Sn7Fe8La21C12 (Fm-3m, #225) | r2SCAN | volume 23.6 Å³/atom; vs measured: volume 23.84 Å³/atom (293 K, diffraction)
Sn2V5Ti (P-4m2, #115) | r2SCAN | volume 16.2 Å³/atom
BaSrNb2O6 (P4/mmm) | r2SCAN | volume 13.5 Å³/atom
WSrBa2O6 (I4/m, #87) | r2SCAN | volume 15.8 Å³/atom
Zn8Pd3La3 (Immm, #71) | r2SCAN | volume 19.1 Å³/atom
RbLu2CuSeS3 (Cmcm) | r2SCAN | volume 23.1 Å³/atom
UEu2F8 (I4/mmm, #139) | r2SCAN+U | volume 17.0 Å³/atom
UPtGe (Pnma) | r2SCAN | volume 20.1 Å³/atom; vs measured: UPtGe (Imm2): volume 19.36 Å³/atom (diffraction)
Ga5Cu7Zr (Imm2, #44) | r2SCAN | volume 13.6 Å³/atom
B8O (Cm, #8) | r2SCAN | volume 7.4 Å³/atom
GaCsSbH (P3m1, #156) | r2SCAN+rVV10 | volume 27.8 Å³/atom
URbCsCl6 (P-31c, #163) | r2SCAN+U | volume 38.1 Å³/atom
Ba5TeSe4 (Immm, #71) | r2SCAN+rVV10 | volume 37.5 Å³/atom
Sc3RuAg2 (P4/mmm) | r2SCAN | volume 18.7 Å³/atom
Y2BaSi2S8 (Cc, #9) | r2SCAN | volume 23.9 Å³/atom
SrMgSn (P63/mmc) | r2SCAN | volume 30.6 Å³/atom; vs measured: SrMgSn (Pnma): volume 29.35 Å³/atom (diffraction)